Simulation summary

Cd2SeTe2Zn (space group Imm2), (100) plane strained biaxially by +3% by DFT (LDA) → calculated VBM–CBM gap 0.2 eV
GeO8Si3 (space group C2) by PBE0 → calculated VBM–CBM gap 7.3 eV
CrN2W (space group P-6m2), (0001) plane strained biaxially by -0.5% by r²SCAN+rVV10 → calculated VBM–CBM gap 0.0 eV
GeHf5N8 (space group F-43m) by DFT (PBEsol) → calculated VBM–CBM gap 0.8 eV
TeZn (space group F-43m) by WC → calculated VBM–CBM gap 1.2 eV; vs experimental value: band gap 2.3 eV (bulk)
GeHgSe2 (space group Pmn21) by DFT (PBE) (remark: doubtful: it relaxed to a cell whose proportions differ from the given one's by over 8%) → calculated VBM–CBM gap 0.6 eV
Al3BN4 (space group P3m1), at 2 GPa by GW (G0W0@PBE) → calculated VBM–CBM gap 6.1 eV
BeP2Sc2Te (space group P-6m2), constrained to the BeSc2P2Se lattice by hybrid DFT (HSE06) → calculated VBM–CBM gap 0.8 eV
alpha-GeTe (space group R3m), (0001) plane strained biaxially by +0.8% by WC → calculated VBM–CBM gap 0.5 eV; vs experimental value: unstrained GeTe (R3m): optical gap 0.5 eV
Ba2BiNbO6 (space group P4/mmm), pressure: 6 GPa by rSCAN → calculated VBM–CBM gap 0.0 eV; vs experimental value: Ba2BiNbO6 (double perovskite, R-3): band gap 2.8 eV (film, 300 K, UV-vis-NIR absorption)
MgZn4O5 (space group R3m), +2% biaxial strain in the (10-10) plane, other dimensions held by DFT (PBEsol) → calculated VBM–CBM gap 0.8 eV; vs experimental value: Mg0.2Zn0.8O (wurtzite, P63mc): band gap 3.58 eV (film, 300 K, UV-Vis transmittance and reflectance)
BaO6SbTa (space group F-43m) by GW (G0W0@PBE) → calculated VBM–CBM gap 4.4 eV